Calculated properties

Within PET-OMat-S (machine-learned potential), V4CN3 [Pm-3m] (fixed Ti4CN3 cell) is found to have a v_L (polycrystal) of 8.155 km/s, a transverse sound velocity v_t of the polycrystalline aggregate of 4.915 km/s and a Debye characteristic temperature from elastic data of 757.5 K.
Within LDA, VN [Fm-3m] is found to have a DOS(E_F) of 0.834 states/eV per atom, an average electron speed at the Fermi level of 4.679 10⁵ m/s, a Voigt–Reuss–Hill shear modulus of 189.0 GPa, a Hill-averaged Young's modulus of 484.1 GPa, a C11 of 747.3 GPa and a C12 of 177.6 GPa. Measurements on it find a shear modulus of 142 GPa (NaCl type) and a Young's modulus of 357 GPa (NaCl type). Measurements on VN (cubic, Fm-3m) find a C11 of 537 GPa (epitaxial single-crystal film on MgO(001), 2.6 um thick, SAW velocity directional variation) and a C12 of 142 GPa (epitaxial single-crystal film on MgO(001), 2.6 um thick, SAW velocity directional variation).
Within PBE, CuAg2Sn [Fm-3m] is found to have a density ρ of 9.124 g/cc, an average nearest-neighbor distance of 2.865 Å, an a-axis lattice constant of 6.617 Å and an average distance from the Cu site to its 8 nearest neighbors of 2.865 Å.
Within r2SCAN, Ta2O5 [Pbam] is found to have a ΔH_f of -3.0 eV per atom. In experiments on Ta2O5 (phase not stated), the formation enthalpy is -488.8 kcal/mol (298 K, combustion calorimetry).
BaCdPF [P4/nmm] ((001) in-plane biaxial strain of +4.5%) was studied in LDA, where its lowest q = 0 optical phonon frequency ν_opt (minus sign if imaginary) equals 58.45 cm^-1.
Within PET-OMat-S (machine-learned potential), GaAlN2 [Pmn2_1] ([100] axis strained by +2.4%, remaining dimensions unchanged) is found to have an E(ε) − E(0) of 6.689 meV per atom and a σ (uniaxial, tension positive) of 7.844 GPa.
Within WC, HfNb3Si3Ge [Pm] (+0.5% strain applied along the [010] axis) is found to have a density of states within about 0.2 eV of the Fermi energy of 0.576 states/eV per atom.
yttria (Y2O3) [P2_1/m] was studied in LDA, where its mean atomic volume equals 13 Å³/atom. Experiment gives Y2O3 (Ia-3) a volume of 14.90 Å³/atom (295 K, diffraction).